| compound | space group | system | functional | remark | result | measured |
|---|---|---|---|---|---|---|
| AlRu₂Ta | P4/mmm | - | r²SCAN | doubtful: it includes the strain energy of another functional's geometry | formation energy from the elements -0.74 eV per atom | - |
| zirconium ditelluride | P3̄m1 | - | PBE+D3(BJ) | - | volume per atom 28.4 Å³/atom | - |
| phenacite-type germanium nitride | - | carbon on the nitrogen site (C_N) (site 2 of 2), 1 out of 16 | PBE+D3 | - | computed width of the largest electronic gap close to EF 1.222 eV; computed HOMO-LUMO energy gap ΔEHL 0.631 eV | - |
| face-centered cubic nickel | - | (001) surface plane, film 10.4 angstroms in thickness | PBE | - | magnetic moment 0.66 Bohr magnetons per atom | - |
| AsGa₅Sb₄ | Imm2 | (100) surface plane, film 6.5 angstroms in thickness | PBE | - | E_surf 0.48 J/m^2 | - |
| Pb₃S₄SeSn₂ | Cm | neutral vacancy on the lead sublattice (V_Pb) (site 2 of 3), simulation box of 30 atoms | PBE | - | mean outward relaxation of the nearest neighbours around the defect 0.171 angstrom; largest atomic shift in the host crystal 0.287 angstrom | - |
| TiSi | Fm-3m | (110) surface, 10.7 Å film | PBEsol | - | E_surf 2.20 J/m^2 | - |
| Cd₂PS₆Sb | Cm | freestanding sheet, 2L | PBE+D3 | - | electron effective mass 0.21 m0 | - |
| Hf3ZrCN | Amm2 | - | PET-OMat-S (machine-learned potential) | - | frequency of the lowest Γ-point optical mode (negative values denote imaginary frequencies) 49.70 cm^-1 | - |
| K₂MnTe₂ | Ibam | - | BLYP | doubtful: it includes the strain energy of another functional's geometry | formation energy from the elements -0.89 eV per atom | - |
| Hf2SSeTe2 | Pm | - | PBE+D3(BJ) | - | average DOS within approximately ±0.2 eV of the Fermi level 0.197 states/eV per atom | - |
| W3MoS8 | Pmm2 | - | PBEsol | - | computed width of the largest electronic gap close to EF 0.897 eV; computed HOMO-LUMO energy gap ΔEHL 0.897 eV | Mo0.25W0.75S2 (alloy, P63/mmc): optical gap = 1.9 eV (1 layer, reflectance contrast at room temperature) |
| Mg₄Ni₃ | C2/m | - | PET-OMat-S (machine-learned potential) | - | volume per atom 16.3 Å³/atom | - |
| CdPb₃Se₄ | R3̄m | aluminum on the lead site (Al_Pb) (site 1 of 2), 1 out of 12 | PBEsol | doubtful | substitution energy E_sub 0.35 eV | - |
| Cu₄Mn₂PtS₈Sn | Amm2 | - | PBEsol | - | D_calc 5.244 g/cm3; nearest-neighbor distance averaged over all atoms 2.255 angstrom; a 7.485 angstrom; length of lattice vector b 7.499 angstrom; c 10.54 angstrom; average bond length from Sn to its 4 closest atoms 2.448 angstrom | - |
| alpha-cristobalite-like CO2 | P41212 | (001) surface, 4.2 Å film | LDA | - | electron affinity 4.19 eV | - |